DFT results

At the HSE06 level, tungsten replacing tantalum in Ta2RuCo5 [Cmmm] (1 of 8 replaced) shows a density of states within about 0.4 eV of the Fermi energy of 0.303 states/eV per atom.
At the HSE06 level, SrCu3O4 [Pm-3n] shows a density of states within about 0.4 eV of the Fermi energy of 0.322 states/eV per atom.
As measured, PtFe (P4/mmm) has an ordered moment of 2.8 μB (for Fe, by neutron diffraction, on a bulk sample). According to MS-PBEl, PtFe [Pmma] has a density of states within about 0.4 eV of the Fermi energy of 0.789 states/eV per atom, a spin polarisation near the Fermi level of -49.42 % and a highest spin moment of any atom of 3.129 Bohr magnetons.
According to r2SCAN+SOC, magnesium replacing indium in TiAl3-type Pd3In [I4/mmm] (1 of 8 replaced) has a density of states within about 0.4 eV of the Fermi energy of 0.518 states/eV per atom.